First-principles data

Within SCAN, Ni4N [Pm-3m] (-1.2% equibiaxial strain in (001)) (remark: doubtful: the cells may be in different spin or electronic states, so their differences needn't come from the stated change) is found to have a magnetic moment of 0.35 μB per atom.
Within DFT-HSE06, Fe2RuIrSr2Si4 [C222] is found to have a magnetic moment of 0.36 μB per atom.
Within WC, Li3CeBi2 [P-3m1] (-0.75% biaxial strain in the (10-10) plane) is found to have a magnetic moment of 0.16 μB per atom.
Au3Ti2 [C2/m] was studied in DFT-PBEsol, where its magnetic moment equals 0.27 μB per atom.
MnF3 [Pm-3m] was studied in WC, where its magnetic moment equals 1.00 μB per atom.
Within r2SCAN+D3(BJ), VSeBr [P2_1/m] is found to have a magnetic moment of 0.67 μB per atom.
Sc4HfTiIn6 [I4/mmm] was studied in DFT-r2SCAN (remark: doubtful: two programs disagree under PBEsol), where its magnetic moment equals 0.28 μB per atom.
Within WC, RhFe [Pmma] (remark: not the ground state) is found to have a magnetic moment of 0.87 μB per atom. Experiment gives RhFe (CsCl-type, Pm-3m) a saturation moment per atom of 1.85 μB (polycrystal, 52.0 at.% Rh; high-temperature ferromagnetic phase, extrapolated to 0 K, magnetization).
Within DFT (LDA), AuNiPt8 [P4/m] (remark: doubtful) is found to have a magnetic moment of 0.08 μB per atom.
NbCrBa2S6 [Fm-3m] was studied in DFT (LDA) (remark: not the ground state), where its magnetic moment equals 0.29 μB per atom.
V2NbS6 [R-3] was studied in rVV10, where its magnetic moment equals 0.19 μB per atom.
HfCrAs2 [P-3m1] was studied in DFT-HSE06, where its magnetic moment equals 0.00 μB per atom.
Within DFT-PBEsol, FeLiF4 [Cmmm] (+0.8% uniaxial strain parallel to [100]) is found to have a magnetic moment of 0.00 μB per atom.
Within DFT (LDA), GaFe5 [Cmmm] (-0.8% equibiaxial strain in (001)) is found to have a magnetic moment of 1.81 μB per atom.
Within HSEsol, CoNbTi4 [P4/mmm] (+4.5% [001]/[100] shear strain) is found to have a magnetic moment of 0.09 μB per atom.
Within r2SCAN+rVV10, Mo3Co [Immm] is found to have a magnetic moment of 0.53 μB per atom.
Within DFT-r2SCAN, CuPd2Fe [P4/mmm] (+0.75% uniaxial strain parallel to [001]) is found to have a magnetic moment of 0.94 μB per atom.
Within HSE06+D3(BJ), VTeSe [P2/m] is found to have a magnetic moment of 0.42 μB per atom.
Within DFT-r2SCAN, MnS2 [R-3m] (+1.2% equibiaxial strain in (0001)) is found to have a magnetic moment of 1.00 μB per atom.
Within DFT-HSE06, kagome-staircase V2Ni3O8 is found to have a magnetic moment of 0.46 μB per atom.
Within DFT (LDA), Fe9Ge [C2/m] (at 20 GPa) is found to have a magnetic moment of 1.82 μB per atom.
full-Heusler GaMnCo2 ([111] axis strained by +4.5%, remaining dimensions unchanged) was studied in DFT-PBEsol, where its magnetic moment equals 1.03 μB per atom. In experiments on unstrained GaMnCo2 (L21, Fm-3m), the saturation moment per atom is 1.01 μB (spontaneous magnetisation at 4.2 or 5 K).
CrCl3 [R-3c] was studied in DFT-PBEsol, where its magnetic moment equals 0.00 μB per atom. Experimentally, CrCl3 (rhombohedral low-temperature phase, R-3) has a saturation moment per atom of 0.75 μB (in a saturating field, 2 K, magnetization).
Mn4Al3Si [P4/mmm] (+2.25% biaxial strain in the (001) plane) was studied in DFT (LDA), where its magnetic moment equals 0.74 μB per atom.